Task: estimate the DD-PBE0 result for BaSrRhH5 (Imm2) (+2.4% uniaxial strain along [100]).
Answer: calculated minimum direct band gap 1.168 eV

Q: What does HSE06+D3 give for C4H4Cl2 (P-1)?
A: The calculated minimum direct band gap is 3.908 eV and the hole eff. mass (directional harmonic avg.) is 3.345 m0.

Task: estimate the OFR2 result for C6H8N2O2 (P21/c, No. 14) (under 4 GPa pressure).
Answer: calculated minimum direct band gap 2.160 eV

Q: What does HSE12 give for ordered In0.8Ga0.2N (I-4, No. 82)?
A: The calculated minimum direct band gap is 1.256 eV.
As measured, In0.8Ga0.2N (alloy, P63mc) has a band gap of 0.98 eV (film, 10 K, photoluminescence).

Task: estimate the WC result for Sr2TeSe2 (I4/mmm) (at 2 GPa).
Answer: calculated minimum direct band gap 1.473 eV

Task: estimate the r2SCAN meta-GGA result for Ga5NP4 (Imm2, No. 44).
Answer: calculated minimum direct band gap 0.675 eV

Task: estimate the HSE06 hybrid DFT result for CaZrIrAl (F-43m, No. 216).
Answer: calculated minimum direct band gap 1.973 eV

Q: What does DD-r2SCANH give for CdPO2F (P21/m, No. 11)?
A: The calculated minimum direct band gap is 3.975 eV.

Task: estimate the SCAN+rVV10 result for YTa7O19 (P-6c2, No. 188) (+1% isotropic strain within the (0001) plane).
Answer: calculated minimum direct band gap 3.679 eV

Task: estimate the HSE06 hybrid DFT result for K2SnF6 (P-31m, No. 162).
Answer: calculated minimum direct band gap 7.866 eV

Task: estimate the HSE06 hybrid DFT result for Pb4Sn3Te7 (R3m, No. 160) (-1.2% isotropic strain within the (0001) plane).
Answer: calculated minimum direct band gap 0.686 eV

Task: estimate the HSE12s result for fluorite-type SnO2 (Fm-3m, No. 225).
Answer: calculated minimum direct band gap 3.666 eV
Experimentally, SnO2 (P42/mnm) has a band gap of 3.6 eV (300 K, optical).